Computed values

HfTiSi [P4/nmm], +1.6% uniaxial strain along [110]
functional: HISS
calculated band gap E_g: 0.0 eV

TiMgSe3 [#148], same cell size and shape as MgSiSe3
functional: r²SCAN
remark: doubtful
ε_∞ (isotropic average): 14.06
zero-frequency electronic refractive index (directional average): 3.750

bismuth bromide (BiBr3) [#12], ε_biax = +1% in the (001) plane, all other strains zero
functional: rVV10
lowest zone-centre optic mode frequency (negative when imaginary): 32.70 cm-1

TaMg3N3 [#63], +2% equibiaxial strain in (100)
functional: PBEsol
remark: without LO-TO splitting
highest optical phonon frequency at Γ: 852 cm-1

M-type yttrium tantalate, at a pressure of 4.5 GPa
functional: r2SCAN+SOC
cell volume per atom: 12 A^3/atom
expt.: YTaO4 (P2/c) at ambient pressure: volume = 12.22 Å³/atom (diffraction)

Al2GeSe [I-42d]
functional: r²SCAN
formation enthalpy: -0.4 eV per atom

EuAgTeF [P4/nmm], on the lattice of EuAgSeF
functional: r²SCAN
remark: without LO-TO splitting
highest optical phonon frequency at Γ: 297 cm-1

GaBAs2 [P3m1], +1.2% biaxial strain in the (0001) plane
functional: PET-OMAD-S+D3(BJ) (machine-learned potential)
isotropic average of the lattice thermal conductivity tensor at room temperature: 34.27 W/(m K)
κ_L (⊥ c, 300 K): 37.14 W/(m K)
c-axis lattice thermal conductivity at room temperature: 28.51 W/(m K)
average κ_L at room temperature (isotopically pure): 34.89 W/(m K)